First-principles data

Formula & Symmetry & Case & experiment & Theory & Remark & Result \\
\hline
(010)-oriented Ti$_{2}$GeO$_{6}$ surface & C2/c, monoclinic & 12.3 Å film & - & HSE & - & electron affinity 2.8 eV \\
Cd$_{3}$LiKO$_{4}$ & Cm, monoclinic & Hg-on-Cd substitution (site 2 of 3), 6.67% Hg & - & HSEsol+SOC & - & calculated largest E$_{g}$ near the Fermi energy 1.947 eV; calculated E$_{gap}$ (HOMO-LUMO) 1.947 eV \\
Si4SOSe6 & Cm & - & - & HSE06+D3 & - & avg. distance from S to its 2 NNs 2.141 Å; avg. distance from O to its 2 NNs 1.672 Å \\
AgGeAsO$_{5}$ & C2/c, monoclinic & neutral Ge vacancy, 32-atom cell & - & r2SCAN+D3(BJ)-ATM & - & total spin moment m$_{s}$ of the cell 0.000 Bohr magnetons; largest single-site spin moment (m$_{max}$) 0.424 Bohr magnetons \\
Ruddlesden-Popper barium orthostannate & - & C-on-O substitution (next to 1 Sn), 1 in 20 & - & DD-r2SCANH & - & calculated largest E$_{g}$ near the Fermi energy 3.655 eV; calculated E$_{gap}$ (HOMO-LUMO) 3.655 eV; total spin moment m$_{s}$ of the cell 2 Bohr magnetons; largest single-site spin moment (m$_{max}$) 1.235 Bohr magnetons \\
GaPt$_{6}$Ba$_{2}$Ge & R$\bar{3}$m, rhombohedral & neutral Ga-on-Pt antisite defect, 30-atom cell & - & r²SCAN & - & density of states within about 0.4 eV of the Fermi energy 0.381 states/eV per atom \\
AlGa$_{5}$NP$_{5}$ & Pm, monoclinic & - & - & AM05 & - & calculated largest E$_{g}$ near the Fermi energy 0.316 eV; calculated E$_{gap}$ (HOMO-LUMO) 0.316 eV \\
B$_{4}$PN$_{3}$ & Imm2, orthorhombic & - & - & HSE & - & CBM effective mass 0.44 m0 \\
CrVO4-type thallium(III) phosphate & - & Sn-on-Tl substitution, 1 in 6 & - & SevenNet-l3i5 (machine-learned potential) & - & substitution energy -2.7 eV \\
post-perovskite magnesium metagermanate & Cmcm, orthorhombic & - & MgGeO3 (Pbca): optical gap 5.68 eV (polycrystal, 295 K, diffuse reflectance) & HSE & - & calculated largest E$_{g}$ near the Fermi energy 4.735 eV; calculated E$_{gap}$ (HOMO-LUMO) 4.735 eV \\
IrBaNaH$_{6}$ & F$\bar{4}$3m, cubic & Ru-on-Ir substitution, 1 in 4 & - & MS0 & doubtful: it includes the strain energy of another functional's geometry & substitution energy 2.5 eV \\
NiSiP$_{2}$ & P3m1, trigonal & Sn-on-Si substitution, 11.1% Sn & - & r²SCAN & - & lattice constant a 3.497 Å; lattice parameter c 6.420 Å; average distance from the dopant site to its 4 nearest neighbors 2.500 Å; relative change in volume per atom 1.875 % \\
Pb$_{2}$Pt & I4/mcm, tetragonal & - & - & SevenNet-l3i5 (machine-learned potential) & - & E$_{form}$ -0.2 eV per atom \\
Cu$_{2}$Ag$_{3}$ & P4mm, tetragonal & - & - & r2SCAN+D3(BJ)+SOC & doubtful: it includes the strain energy of another functional's geometry & E$_{form}$ 0.1 eV per atom \\
Rh7Ni2 & P-31m & - & - & GGA-PBEsol & - & density of states within about 0.2 eV of the Fermi energy 1.664 states/eV per atom; spin polarization around the Fermi energy 1.13 %; largest single-site spin moment (m$_{max}$) 0.200 Bohr magnetons \\
Co4NiPtAl6 & C2/m & - & - & r²SCAN & - & B$_{0}$ 181 GPa \\
Ac$_{2}$PH$_{2}$Br & P$\bar{3}$m1, trigonal & neutral P vacancy, 24-atom cell, from the pure elements & - & HSE & doubtful: it includes the strain energy of another functional's geometry & formation energy 4.4 eV \\
H$_{3}$OBr & - & neutral Br vacancy in a sheet, 35-atom cell & - & GGA-PBEsol & doubtful & ionization potential 4.2 eV \\
PbIn$_{2}$HgBr$_{4}$ & C2/m, monoclinic & - & - & MS2 & - & CBM effective mass 0.36 m0 \\
(110)-oriented Ge$_{3}$Si surface & P2$_{1}$/m, monoclinic & 10.1 Å film, hydrogen-capped & - & HSE & - & calculated band-gap energy 1.8 eV \\
(100)-oriented AuYMg$_{2}$ surface & Cmcm, orthorhombic & 10.9 Å film & - & r2SCAN+SOC & - & density of states within about 0.2 eV of the Fermi energy 0.620 states/eV per atom \\
(11$\bar{2}$0)-oriented Al$_{2}$Cu$_{2}$Pt surface & P3m1, trigonal & 8.1 Å film & - & r²SCAN & - & density of states within about 0.2 eV of the Fermi energy 0.409 states/eV per atom \\
ZrTiGe2O8 & Cm & - & - & LC-ωPBE & - & calculated largest E$_{g}$ near the Fermi energy 10.29 eV; calculated E$_{gap}$ (HOMO-LUMO) 10.29 eV \\
HfSn2Se6 & P-31m & sheet, 2 layers & - & SevenNet-l3i5+D3(BJ) (machine-learned potential) & - & cleavage energy 0.4 J/m2 \\
(110)-oriented RuTlCs$_{2}$F$_{6}$ surface & Fm$\bar{3}$m, cubic & 9.8 Å film & - & r²SCAN & - & specific surface energy 0.2 J/m2 \\
Zr$_{2}$Hf$_{3}$S$_{4}$Se$_{6}$ & Cm, monoclinic & atomically thin sheet, 2 layers & - & HSE06+D3 & - & calculated lowest direct bandgap 1.401 eV \\
(010)-oriented NiFeB$_{2}$ surface & P2$_{1}$/m, monoclinic & 9.0 Å film & - & GGA-PBEsol & - & density of states within about 0.2 eV of the Fermi energy 0.536 states/eV per atom; spin polarization around the Fermi energy -11.04 %; largest single-site spin moment (m$_{max}$) 1.234 Bohr magnetons \\
VBiMnO$_{5}$ & P1, triclinic & Cr-on-Mn substitution, 1 in 4 & - & HSE & - & substitution energy 0.0 eV \\
Ta3Nb2C2N3 & P3m1 & neutral C-on-N antisite (next to 6 Nb), 40-atom cell, from the pure elements & - & HSE & doubtful: it includes the strain energy of another functional's geometry & formation energy 2.1 eV \\
CaMg5Y4 & P4/mmm & - & - & PET-OMAD-S (machine-learned potential) & - & volume per atom 27 Å3/atom \\
Al$_{5}$MoTi$_{2}$ & P4/mmm, tetragonal & neutral Mo-on-Ti antisite defect (site 2 of 2), 32-atom cell & - & r²SCAN & - & average outward relaxation of the first-neighbor shell around the defect -0.028 Å; max. displacement of host atoms 0.100 Å \\
Zn$_{2}$Hg$_{3}$SeTe$_{4}$ & Imm2, orthorhombic & - & - & Stillinger-Weber (force field) & - & volume per atom 30 Å3/atom \\